tetragonal copper indium telluride (I$\bar{4}$2d, #122) by r²SCAN+rVV10 => bulk modulus 52 GPa; vs measured: bulk modulus = 45.4 GPa